Computed values

Within DFT (PBE), wurtzite zinc sulfide [#186] (-2.4% (0001) biaxial strain) is found to have an atomic volume of 19.5 Å³ per atom. In experiments on unstrained ZnS (P63mc), the volume is 19.81 Å³/atom (diffraction). Within PET-OMAD-S (machine-learned potential), HfMo₃N₄ [#164] is found to have an atomic volume of 10.2 Å³ per atom. HfNb₃O₈ [#71] (-0.8% (001) biaxial strain) was studied in DFT (r2SCAN), where its atomic volume equals 11.8 Å³ per atom. Cd₄Hg₂SSe₅ [#156] (+1.6% (112̄0) biaxial strain) was studied in Stillinger-Weber (force field), where its atomic volume equals 27.9 Å³ per atom. Within Stillinger-Weber (force field), Cd₂Zn₂SSe₃ [#6] is found to have an atomic volume of 24.4 Å³ per atom. Within DFT (r2SCAN), Sn₂Si₂CGe₃ [#160] (under 2 GPa pressure) is found to have an atomic volume of 21.5 Å³ per atom. Within DFT (PBEsol), RhBi₂ [#14] is found to have an atomic volume of 24.2 Å³ per atom. In experiments on it, the volume is 24.14 Å³/atom (diffraction). ordered Sn₀.₇₅Ge₀.₂₅O₂ [#148] was studied in rigid-ion Morse (force field), where its atomic volume equals 10.5 Å³ per atom. Within DFT (PBE), HfZr2TaN4 [P3m1] (-1% biaxial strain in the (0001) plane) is found to have an atomic volume of 11.5 Å³ per atom. ordered PbTe₀.₅Se₂.₅ [#15] was studied in MACE-MPA-0 (machine-learned potential), where its atomic volume equals 30.2 Å³ per atom. Within DFT (LDA), PbSi7C8 [P3m1] is found to have an atomic volume of 11.0 Å³ per atom. Within Tersoff (force field), CSi₇ [#6] is found to have an atomic volume of 17.0 Å³ per atom. CsCl-type YZn was studied in DFT (PBEsol), where its atomic volume equals 21.8 Å³ per atom. In the lab, YZn (Pm-3m) shows a volume of 22.56 Å³/atom (diffraction). ordered CdSe₀.₂Te₀.₈ [#160] (+1.6% (0001) biaxial strain) was studied in MACE-MPA-0 (machine-learned potential), where its atomic volume equals 36.2 Å³ per atom. Ga₂Al₂GeO₈ [#8] (-2% uniaxial deformation along [001]) was studied in SevenNet-l3i5 (machine-learned potential), where its atomic volume equals 10.7 Å³ per atom. Within PET-OMAD-S+D3(BJ) (machine-learned potential), NaLiTa₂S₆ [#155] (under 20 GPa pressure) is found to have an atomic volume of 16.0 Å³ per atom. cubic rubidium cadmium fluoride [#221] was studied in DFT (PBEsol), where its atomic volume equals 17.2 Å³ per atom. Within PET-OMat-S (machine-learned potential), LaBi₂Pb [#123] is found to have an atomic volume of 31.5 Å³ per atom. gamma-tin nitride was studied in SevenNet-l3i5+D3(BJ) (machine-learned potential), where its atomic volume equals 13.4 Å³ per atom. Within SevenNet-l3i5+D3(BJ) (machine-learned potential), Cd4Al6O12S [I-43m] is found to have an atomic volume of 15.3 Å³ per atom. CoPd₃Si₄ [#6] was studied in DFT (PBE), where its atomic volume equals 14.2 Å³ per atom. Within DFT (PBEsol), Pb₆SeTe₅ [#10] is found to have an atomic volume of 32.6 Å³ per atom. SnSi₂O₆ [#21] (+1.5% (100) biaxial strain) was studied in rigid-ion Morse (force field), where its atomic volume equals 17.1 Å³ per atom. Within DFT (PBEsol), Na3Cd [Fm-3m] is found to have an atomic volume of 28.4 Å³ per atom.